First-principles data

* SrCa(CO3)2 (R-3): r2SCAN mean atomic volume 13.3 Å3/atom [measured: SrCa(CO3)2 (Pmc21): volume 12.24 Å³/atom (diffraction)]
* Al(H2PO4)3 (R3c): r2SCAN+rVV10 mean atomic volume 10.9 Å3/atom [measured: Al(H2PO4)3 (P2/c): volume 10.31 Å³/atom (296 K, diffraction)]